Li₂PdGa (space group F-43m)
functional: PBEsol
mass density: 5.742 g/cm^3
⟨dNN⟩: 2.613 Å
a-axis length: 6.035 Å
average Pd-site bond length (8 nearest neighbors): 2.613 Å

TiSTe (space group P-6m2)
functional: PBE+D3(BJ)
mass density: 5.363 g/cm^3
⟨dNN⟩: 2.606 Å
a-axis length: 3.412 Å
lattice parameter c: 12.75 Å
average Ti-site bond length (6 nearest neighbors): 2.606 Å

CsW₂O₆ (space group Fd-3m), (001)-plane biaxial strain: +3%
functional: PBE
mass density: 6.717 g/cm^3
⟨dNN⟩: 2.101 Å
shortest bond length from Cs to its first coordination sphere: 3.224 Å
maximum first-shell Cs–neighbour separation r_max: 3.428 Å
strain component in the direction normal to (001): -2.186 %

PdSn (space group P6₃/mmc)
functional: r²SCAN
mass density: 9.259 g/cm^3
⟨dNN⟩: 2.742 Å
a-axis length: 4.088 Å
lattice parameter c: 5.580 Å
average Pd-site bond length (8 nearest neighbors): 2.754 Å

CsCl-type HfRu, (110)-plane biaxial strain: -3%
functional: PBEsol
mass density: 14.55 g/cm^3
⟨dNN⟩: 2.696 Å
shortest bond length from Ru to its first coordination sphere: 2.696 Å
maximum first-shell Ru–neighbour separation r_max: 2.800 Å
strain component in the direction normal to (110): 2.559 %

rock-salt tantalum(IV) carbide, (001)-plane biaxial strain: -1.6%
functional: PBE
mass density: 14.63 g/cm^3
⟨dNN⟩: 2.204 Å
shortest bond length from C to its first coordination sphere: 2.204 Å
maximum first-shell C–neighbour separation r_max: 2.255 Å
strain component in the direction normal to (001): 0.687 %
measured: unstrained TaC (cubic, Fm-3m): density = 14.5 g/cm³ (293 K)

YTaBr₇F (space group P1)
functional: PBE+D3(BJ)
mass density: 4.451 g/cm^3
⟨dNN⟩: 2.425 Å
a-axis length: 6.441 Å
unit-cell parameter b: 6.448 Å
lattice parameter c: 7.704 Å
average F-site bond length (first coordination sphere): 1.997 Å

6R-CaSi2 (space group R-3m), started as R-3m (form 2)
functional: PBEsol
mass density: 2.498 g/cm^3
⟨dNN⟩: 2.588 Å
a-axis length: 3.852 Å
lattice parameter c: 29.86 Å
closest interatomic contact involving calcium: 2.977 Å
measured: density = 2.5 g/cm³ (298 K), a = 3.856, c = 30.643 Å (6R polytype, hexagonal setting, powder X-ray diffraction with LaB6 standard)